Computed values

## Ca2HfBiO6 (R3)
SevenNet-l3i5 (machine-learned potential) results
formation energy: -2.59 eV/atom

## Ti$_{2}$Cu$_{3}$ (I4/mmm)
LDA results
remark: doubtful: it includes the strain energy of another functional's geometry
formation energy: -0.04 eV/atom
observed: formation enthalpy -46.8 kJ/mol (calorimetry)

## Pd$_{2}$Fe$_{2}$Co$_{3}$ (R3m)
PBEsol results
formation energy: 0.09 eV/atom

## Zr$_{2}$Ti$_{2}$Ge$_{3}$ (C2/m)
r²SCAN results
formation energy: -0.43 eV/atom

## MoIrCo$_{3}$Ni$_{3}$ (P-4m2)
HSE06 results
remark: doubtful
formation energy: 0.00 eV/atom

## BaAg2IrF8 (P2/m)
PBEsol results
formation energy: -1.87 eV/atom

## SnGe$_{4}$Se$_{5}$ (Immm)
WC results
remark: doubtful: it includes the strain energy of another functional's geometry
formation energy: -0.31 eV/atom

## Ge$_{5}$C$_{3}$ (P-4m2)
PBEsol results
formation energy: 1.05 eV/atom

## Hf$_{2}$SnSSe$_{5}$ (Cm)
r²SCAN+rVV10 results
remark: doubtful: it includes the strain energy of another functional's geometry
formation energy: -1.18 eV/atom

## Li$_{4}$AlGa$_{3}$O$_{8}$ (P1)
MACE-MPA-0 (machine-learned potential) results
formation energy: -2.34 eV/atom

## TaPt3 (I4/mmm)
RPA@r²SCAN results
remark: doubtful: it includes the strain energy of another functional's geometry
formation energy: -0.72 eV/atom

## Ti$_{2}$ZnN MAX phase
LDA results
formation energy: -1.27 eV/atom

## Al4NAsSb2 (P3m1)
HSE06 results
remark: doubtful: it includes the strain energy of another functional's geometry
formation energy: -0.20 eV/atom

## TaMoCo$_{5}$Ni (P4/mmm)
PBEsol results
formation energy: -0.18 eV/atom

## Cs$_{2}$AuCuTe$_{2}$ (C2/m)
LDA results
formation energy: -0.53 eV/atom

## ZrRuFeSi (F-43m)
RPA@r²SCAN results
formation energy: -0.54 eV/atom